DFT results

r2SCAN+rVV10 run on triclinic C22H12S4 in P-1, No. 2 (remark: doubtful: the cell isn't fully relaxed) finished: cell volume per atom = 11 A^3/atom; vs measured: volume = 10.92 Å³/atom (93 K, diffraction)